Task: estimate the LDA result for tetragonal rutile VO2 (-2% uniaxial strain along [001]).
Answer: density of states within about 0.2 eV of the Fermi level 0.738 states/eV per atom and largest spin moment on one atom 0.000 μB

Task: estimate the HSE06@PBE result for Li8HfO6 (R-3) (+1% uniaxial strain along [0001]).
Answer: computed band gap 7.16 eV

Q: What does PET-OMat-S (machine-learned potential) give for AlB2-type CrB2 (remark: not the ground state)?
A: The volume is 7.6 Å³/atom.
Experiment gives it a volume of 7.82 Å³/atom (diffraction).

Q: What does PBE+D3(BJ) give for W4Se7S (Cm) (+0.75% shear strain between [001] and [010]) (remark: doubtful)?
A: The mean electron effective mass is 0.46 m_e.

Q: What does MACE-MPA-0+D3(BJ) (machine-learned potential) give for Sb2GeO5 (Cmc2_1) (+2.25% shear strain between [100] and [001])?
A: The energy relative to the unstrained cell is 0.323 meV/atom and the shear stress is 0.319 GPa.

Task: estimate the GFN1-xTB (tight binding) result for ordered Ge0.75Si0.25 (R-3m) (+1% biaxial strain in the (0001) plane) (remark: without LO-TO splitting).
Answer: highest zone-center phonon frequency 377 cm-1

Q: What does WC give for VTaNbC3 (P-3m1) (P-3m1 order with 0% unlike pairs) (remark: doubtful: it includes the strain energy of another functional's geometry)?
A: The energy relative to the P3m1 order is 7.885 meV/atom.

Task: estimate the WC result for Re3Mn3In2C2 (Pmmm) (remark: not the ground state; doubtful: it includes the strain energy of another functional's geometry).
Answer: energy relative to the P4mm order -22.77 meV/atom

Task: estimate the r²SCAN result for HfNbTi2Si4 (Pmmm) (remark: doubtful: the cell's symmetry or starting geometry may have kept it from a lower structure).
Answer: density 6.390 g/cm³, mean distance to the nearest neighbour 2.599 Å, lattice constant a 3.644 Å, lattice constant b 4.524 Å, lattice constant c 7.557 Å and mean distance from the Nb site to its 12 nearest neighbours 2.859 Å

Q: What does GW (G₀W₀@PBE) give for AlBN2 (P3m1) (-1% biaxial strain in the (0001) plane)?
A: The computed band gap is 5.45 eV.

Task: estimate the MACE-MPA-0 (machine-learned potential) result for Zr2NiP (P21/m) (+0.8% biaxial strain in the (001) plane).
Answer: energy relative to the unstrained cell 1.643 meV/atom and mean in-plane stress, positive in tension 1.967 GPa

Q: What does HSE03 give for an ultrathin sheet of Sn2Pt2S4Te3Se (remark: doubtful: the step to a band edge, which was taken from another method's bands, may not hold here)?
A: The computed band gap is 0.00 eV.

Task: estimate the AM05 result for BaYAs (I4/mmm) (-1% biaxial strain in the (110) plane).
Answer: volume 27.0 Å³/atom

Task: estimate the GGA-PBE result for Rb2Cs2PBr (R-3m).
Answer: bulk modulus 8 GPa

Task: estimate the PBE+D3(BJ) result for CaHgF3 (R3c).
Answer: density of states within about 0.2 eV of the Fermi level 0.424 states/eV per atom

Q: What does GGA-PBEsol give for GeSi5 (P2/m) (at 2 GPa) (remark: doubtful)?
A: The mean electron effective mass is 0.26 m_e.

Task: estimate the PET-OMat-S (machine-learned potential) result for AlP (R-3m).
Answer: volume 21.5 Å³/atom

Task: estimate the GGA-PBE result for TaNbV2O10 (Amm2) (+3% biaxial strain in the (001) plane) (remark: doubtful).
Answer: hole mass (harmonic mean over directions) 2.575 m_e

Q: What does rigid-ion Morse (force field) give for ZrSiO4 (Ima2) (at 3 GPa)?
A: The volume is 19.4 Å³/atom.
When ZrSiO4 (I41/amd) at ambient pressure is measured, the volume is 10.90 Å³/atom (diffraction).

Task: estimate the HSE06@PBE result for tetragonal Ru2Si3 (P-4c2) (-3% uniaxial strain along [001]).
Answer: computed band gap 0.70 eV
Experiment gives unstrained Ru2Si3 (high-temperature, P-4c2) a band gap of 0.44 eV (thermal gap).

Task: estimate the GGA-PBEsol result for NaBiS2 (I4_1/amd) (-2% biaxial strain in the (001) plane).
Answer: strain normal to the (001) plane 0.968 %

Q: What does GGA-PBE give for SbRuFe2O6 (R3)?
A: The density is 6.213 g/cm³, the mean distance to the nearest neighbour is 1.997 Å, the lattice constant a is 5.283 Å, the lattice constant c is 14.28 Å and the mean distance from the Sb site to its 6 nearest neighbours is 2.245 Å.

Task: estimate the HSE06@PBE result for MgZn2O3 (P3m1) (+1.5% biaxial strain in the (10-10) plane).
Answer: computed smallest direct gap 2.894 eV
Experimentally, MgZn2O3 (alloy, P63mc) has a band gap of 3.99 eV (film, optical transmission).

Task: estimate the GGA-PBE result for NaLiTaNbO6 (C2) (-1.5% uniaxial strain along [001], other dimensions held) (remark: doubtful).
Answer: mean electron effective mass 3.04 m_e

Task: estimate the GGA-PBEsol result for ZB InAs (-2.4% biaxial strain in the (001) plane).
Answer: lowest optical phonon at the zone centre (negative if imaginary) 220.2 cm⁻¹

Q: What does GGA-PBE give for VReS2Te2 (P-6m2)?
A: The net magnetic moment is 0.14 μB/atom.

Task: estimate the PET-MAD-S 1.6 (machine-learned potential) result for 2H-GaSb (started as wurtzite).
Answer: volume 28.9 Å³/atom

Task: estimate the GGA-PBE result for CsLa2CAs (P4mm).
Answer: volume 38.6 Å³/atom

Task: estimate the rev-vdW-DF2 result for an ultrathin sheet of Hf3S5Se (+1.5% biaxial strain in its plane).
Answer: electron affinity 5.24 eV

Q: What does rVV10 give for WMoO6 (Pmc21) (+1% uniaxial strain along [010], other dimensions held)?
A: The energy relative to the unstrained cell is 0.773 meV/atom and the uniaxial stress, positive in tension is 1.914 GPa.

Q: What does GGA-PBE give for SnO2 (C2/c) (remark: doubtful)?
A: The hole mass (harmonic mean over directions) is 1.438 m_e.

Q: What does LAK give for LuScMn2O6 (P-3m1)?
A: The net magnetic moment is 0.80 μB/atom.